Crystal	Space group	Method	Magnetic moment [μB/atom]	experiment
shandite Co3Sn2S2	-	r²SCAN	0.14	saturation moment per atom 0.1286 μB (single crystal, 2 K, SQUID magnetometry)
Tl3Cr2SbSe6	C2/m	r2SCAN+rVV10	0.50	-
VMoP2	Pmc21, orthorhombic	r²SCAN	0.00	-
NbVCrFe	F-43m, cubic	r²SCAN	0.27	-